Simulation summary

[DFT-PBEsol] CaCuP (No. 194), +1% equibiaxial strain in (0001) (remark: doubtful: the cell may not be fully relaxed): volume = 18.0 Å³ per atom
[rev-vdW-DF2] TaWTe₄ (No. 187): volume = 26.2 Å³ per atom
[MACE-MPA-0 (machine-learned potential)] CaCNP (No. 160): volume = 19.6 Å³ per atom
[PET-OMat-S+D3(BJ) (machine-learned potential)] half-Heusler HfNiSn (No. 216): volume = 18.4 Å³ per atom [experimental value: volume = 18.77 Å³/atom (diffraction)]
[DFT-PBEsol] GaAlSb₂ (No. 8): volume = 29.0 Å³ per atom
[DFT-r2SCAN] BiAlO3 (R3m), +2.4% biaxial strain in the (0001) plane: volume = 11.7 Å³ per atom
[DFT-PBE] PbHfO₃ (No. 99): volume = 14.6 Å³ per atom [experimental value: PbHfO3 (Pbam): volume = 14.12 Å³/atom (diffraction)]
[DFT-PBE] MnP-type PtGe (No. 62): volume = 16.9 Å³ per atom [experimental value: volume = 16.14 Å³/atom (diffraction)]
[DFT (LDA)] geikielite (MgTiO₃), at p = 2.5 GPa: volume = 9.9 Å³ per atom [experimental value: MgTiO3 (R-3) at ambient pressure: volume = 10.25 Å³/atom (diffraction)]
[DFT (LDA)] CuSe (No. 129), +2.4% equibiaxial strain in (001): volume = 18.4 Å³ per atom [experimental value: unstrained CuSe (P63/mmc): volume = 19.31 Å³/atom (diffraction)]
[DFT-PBEsol] AuIn4 (C2/m), +1.6% uniaxial strain along [010]: volume = 24.2 Å³ per atom
[DFT-r2SCAN] KCu₂TaSe₄ (No. 40), -2% equibiaxial strain in (010): volume = 25.7 Å³ per atom [experimental value: unstrained KCu2TaSe4 (Ama2): volume = 25.52 Å³/atom (diffraction)]